{"formula": "CsCrAsPTe7", "sg": "P1", "xc": "HSEsol", "magnetic moment [μB per atom]": 0.27}
{"formula": "3R-niobium disulfide", "sg": "R3m, rhombohedral", "xc": "LDA (VWN)", "density of states within about 0.2 eV of the Fermi level [states/eV per atom]": 0.859, "mean Fermi velocity [10⁵ m/s]": 2.548}
{"formula": "Ag₂CuAl₂", "case": "(001)-oriented film, film thickness ca. 9 Å, Miller indices {110} in the underlying tetragonal lattice, Au substitution at the outermost Ag positions", "xc": "optB88-vdW", "work function [eV]": 4.56}
{"formula": "(110) L10 NiZn surface", "case": "d_slab = 11.5 Å", "xc": "DFT-PBE", "work function [eV]": 4.48}
{"formula": "(110) B2 cesium hydride surface", "case": "d_slab = 13.6 Å", "xc": "DFT-PBEsol", "remark": "doubtful: it includes the strain energy of another functional's geometry", "surface energy [J/m²]": 0.19}
{"formula": "(001) rock-salt titanium nitride surface", "sg": "Fm3̄m, cubic", "case": "d_slab = 4.2 Å", "xc": "DFT (LDA)", "density of states within about 0.2 eV of the Fermi level [states/eV per atom]": 0.511}
{"formula": "trigonal Ga₂AlPAs₂", "sg": "P3m1, trigonal", "xc": "PET-OMAD-S (machine-learned potential)", "shear modulus (Hill average) [GPa]": 37.82, "Young's modulus (Hill average) [GPa]": 95.97, "elastic constant C11 [GPa]": 127.9, "elastic constant C12 [GPa]": 44.36, "elastic constant C13 [GPa]": 35.71, "elastic constant C33 [GPa]": 135.5}
{"formula": "Ge3C", "sg": "P63mc", "case": "neutral Ge vacancy (next to 3 C), 32-atom cell", "xc": "DFT-PBEsol", "mean outward shift of the defect site's first shell of neighbours [Å]": -0.004, "largest shift of a host atom [Å]": 2.008}
{"formula": "(100) tetragonal InGaTe₅ surface", "sg": "I4̄, tetragonal", "case": "d_slab = 11.9 Å", "xc": "DFT (LDA)", "ionization energy [eV]": 5.52}
{"formula": "Ga3AsSb2", "sg": "P3m1", "case": "(11-20) surface, 6.3 Å film", "xc": "DFT-PBE", "ionization energy [eV]": 4.60}
{"formula": "orthorhombic PtSi", "sg": "Pnma", "case": "(100) surface, 11.2 Å film", "xc": "DFT-PBE", "remark": "doubtful: it includes the strain energy of another functional's geometry", "surface energy [J/m²]": 1.51}
{"formula": "PrTiO3", "sg": "R-3c", "xc": "DFT-PBE", "density of states within about 0.4 eV of the Fermi level [states/eV per atom]": 1.090, "spin polarisation near the Fermi level [%]": 68.51, "largest spin moment on one atom [μB]": 2.181, "experiment": "PrTiO3 (phase not stated): ordered moment 1.35 μB (for Pr, 7 K, neutron diffraction)"}
{"formula": "monoclinic ZnSnO₃ (zinc metastannate)", "sg": "C2/m, monoclinic", "case": "(100) face, d_slab = 6.3 Å", "xc": "HSE06@PBE", "calculated smallest direct gap [eV]": 2.210, "experiment": "bulk ZnSnO3 (R-3): band gap 3.7 eV (powder, optical absorption)"}
{"formula": "trigonal ScInAlN₃", "sg": "P3m1, trigonal", "xc": "DFT-PBEsol", "elastic constant C13 [GPa]": 99.82, "elastic constant C33 [GPa]": 439.1, "elastic constant C44 [GPa]": 112.4, "Poisson's ratio (Hill average)": 0.251, "longitudinal speed of sound in a polycrystal [km/s]": 8.044, "transverse speed of sound in a polycrystal [km/s]": 4.639}
{"formula": "trigonal TaNbCN", "sg": "P3m1, trigonal", "xc": "DFT (r2SCAN)", "density of states within about 0.4 eV of the Fermi level [states/eV per atom]": 0.485}
{"formula": "monoclinic ordered Mg₀.₅Zn₀.₅Br₂", "sg": "P2/m, monoclinic", "case": "2D slab, 1L nanosheet", "xc": "HSE06+D3(BJ)", "electron affinity [eV]": 3.14}